DFT results

hexagonal Be (space group No. 194), P = 6 GPa by PET-OMAD-S (machine-learned potential) (remark: without LO-TO splitting) => highest zone-center phonon frequency 746 cm⁻¹
LiI (space group P63mc), +3% shear strain between [11-20] and [0001] by r²SCAN (remark: doubtful) => mean distance to the nearest neighbour 2.759 Å, shortest distance from I to its first shell of neighbours 2.759 Å, longest distance from I to its first shell of neighbours 2.780 Å
fcc Ir (space group Fm-3m) by r²SCAN => lattice constant a 3.853 Å, density 22.32 g/cm³, mean distance to the nearest neighbour 2.724 Å, mean distance from Ir to its 12 nearest neighbours 2.724 Å [lab value: a = 3.83 Å (fcc, 298 K), density 22.4 g/cm³ (298 K, rounded value)]
delafossite AlCuO<sub>2</sub> (space group No. 166), under uniaxial strain of +1.5% in the [11-20] direction, other dimensions fixed by rigid-ion Morse (force field) => energy relative to the unstrained cell 1.904 meV/atom, uniaxial stress, positive in tension 4.059 GPa
tetragonal In (space group No. 139), under uniaxial strain of +1% in the [100] direction by PET-OMAD-S (machine-learned potential) (remark: doubtful) => energy relative to the unstrained cell -0.014 meV/atom, uniaxial stress, positive in tension 0.084 GPa
Nb2CSi (space group P-6m2) by r²SCAN => elastic Debye temperature 458.7 K
trigonal GaScN<sub>2</sub> (space group No. 156), -1% (0001) biaxial strain by GGA-PBEsol => hole mass (harmonic mean over directions) 2.519 m_e, shear modulus (Hill average) 57.94 GPa, Young's modulus (Hill average) 155.7 GPa, elastic constant C11 268.5 GPa, elastic constant C12 126.4 GPa
rhombohedral NaN<sub>3</sub>, initially R-3m by r²SCAN => volume 14.2 Å³ per atom
Au by LDA => elastic Debye temperature 154.6 K [lab value: Debye temperature 175 K (resistivity, electrical conductivity)]
K3Ba (space group Fm-3m) by r2SCAN+D4 (remark: doubtful: it includes the strain energy of another functional's geometry) => formation energy 0.15 eV per atom
tetragonal AlInP<sub>2</sub> (space group No. 115), +0.8% (100) biaxial strain by GLLB-SC => hole mass (harmonic mean over directions) 0.298 m_e
CdTe, under uniaxial strain of -1% in the [111] direction by GGA-PBEsol => lattice thermal conductivity across the c axis at 300 K 6.109 W/(m K), lattice thermal conductivity along the c axis at 300 K 6.409 W/(m K) [lab value: unstrained CdTe (zincblende, F-43m): thermal conductivity 0.06 W/(cm K)]
hcp Zn (space group No. 194) by GGA-PBE => bulk modulus 67 GPa [lab value: bulk modulus 60 GPa]
rocksalt MgS (space group No. 225), +2% biaxial strain parallel to (001), zero out-of-plane strain by MS2 => hole mass (harmonic mean over directions) 0.531 m_e, energy relative to the unstrained cell 7.522 meV/atom, mean in-plane stress, positive in tension 3.534 GPa
hexagonal CuNb (space group No. 194) by r²SCAN => formation energy 0.56 eV per atom
trigonal SnSi<sub>3</sub> (space group No. 156) by LDA => volume 22.6 Å³ per atom
α-quartz SiO2 (space group P3121), +0.5% biaxial strain in the (0001) plane by non-SCC DFTB (tight binding) => volume 12.4 Å³ per atom [lab value: unstrained SiO2 (P3221): volume 12.56 Å³/atom (diffraction)]
InTlS<sub>2</sub>-III by r²SCAN (remark: doubtful: it includes the strain energy of another functional's geometry) => formation energy -0.71 eV per atom
hcp Mg (space group P63/mmc) by PET-OMAD-S (machine-learned potential) => shear modulus (Hill average) 19.65 GPa, Young's modulus (Hill average) 49.77 GPa, elastic constant C11 62.88 GPa, elastic constant C12 25.17 GPa, elastic constant C13 18.92 GPa, elastic constant C33 67.69 GPa [lab value: shear modulus 17.3 GPa (single crystal, Hill average of measured single-crystal constants), Young's modulus 44.8 GPa (298 K), C11 59.7 GPa (experimental value quoted from the AIP Handbook), C12 24.9 GPa (single crystal), C13 21.7 GPa (hexagonal, single crystal, 293 K, ultrasonic), C33 64.7 GPa]
rocksalt ZnO by GW (G0W0 from LDA) => calculated band gap 2.63 eV [lab value: ZnO (phase not stated): band gap 3.2 eV (probably optical gap)]
trigonal ZnMgO<sub>2</sub> (space group No. 156), under uniaxial strain of +3% in the [0001] direction by PET-OMAD-S (machine-learned potential) => mean lattice thermal conductivity at 300 K 39.46 W/(m K), lattice thermal conductivity across the c axis at 300 K 42.94 W/(m K), lattice thermal conductivity along the c axis at 300 K 32.51 W/(m K), mean lattice thermal conductivity at 300 K with a single isotope of each element 42.64 W/(m K)
cubic ZnMg<sub>3</sub>O<sub>4</sub> (space group No. 221), -1% (001) biaxial strain by GGA-PBE => mean electron effective mass 0.27 electron masses
NbTaMo2 (space group Fm-3m) by PET-MAD-S 1.6 (machine-learned potential) => formation energy -0.15 eV per atom
cubic Mg<sub>2</sub>Si (space group No. 225), +1% (110) biaxial strain by r²SCAN => volume 21.5 Å³ per atom [lab value: unstrained Mg2Si (Fm-3m): volume 21.22 Å³/atom (diffraction)]
TiSiC2 (space group R3m), on the lattice of GeSiC2 by r²SCAN => mean distance to the nearest neighbour 1.731 Å, mean distance from the Ti site to its 3 nearest neighbours 1.963 Å
B2 AlRu, P = 10 GPa by r²SCAN => resistivity at 300 K 6.0 μΩ cm [lab value: AlRu (Pm-3m) at ambient pressure: resistivity 14.3 μΩ cm (polycrystal, 300 K, van der Pauw)]
face-centered cubic Pb by PET-OMAD-S (machine-learned potential) => shear modulus (Hill average) 8.08 GPa, Young's modulus (Hill average) 22.67 GPa, elastic constant C11 44.46 GPa, elastic constant C12 36.15 GPa, elastic constant C44 12.58 GPa, Poisson's ratio (Hill average) 0.403 [lab value: shear modulus 5.4 GPa (approximate), Young's modulus 15.8 GPa, C11 49.66 GPa (fcc, single crystal, 296 K, adiabatic), C12 39.2 GPa (fcc), C44 14.98 GPa (fcc, single crystal, 296 K, adiabatic), Poisson's ratio 0.43 (approximate)]
AlB2-type VB<sub>2</sub> (space group No. 191) by GGA-PBEsol => lattice constant a 2.983 Å, lattice constant c 2.989 Å, density 5.232 g/cm³, mean distance to the nearest neighbour 1.908 Å [lab value: a = 3, c = 3.05 Å (AlB2 type, approximate), density 5 g/cm³ (specific gravity)]
tetragonal TiPbO<sub>3</sub>, -3% biaxial strain parallel to (001), zero out-of-plane strain by GGA-PBEsol => energy relative to the unstrained cell 27.59 meV/atom, mean in-plane stress, positive in tension -12.41 GPa
cubic Al<sub>2</sub>AuCo (space group No. 225) by GGA-PBEsol => density 9.489 g/cm³, mean distance to the nearest neighbour 2.602 Å, lattice constant a 6.008 Å, mean distance from the Au site to its 8 nearest neighbours 2.602 Å
trigonal AlCuNi (space group No. 156) by EAM (force field) (remark: doubtful: it relaxed to a cell whose proportions differ from the given one's by over 8%; without LO-TO splitting) => highest zone-center phonon frequency 250 cm⁻¹
tetragonal IrNb (space group No. 123) by optB86b-vdW => formation energy -0.56 eV per atom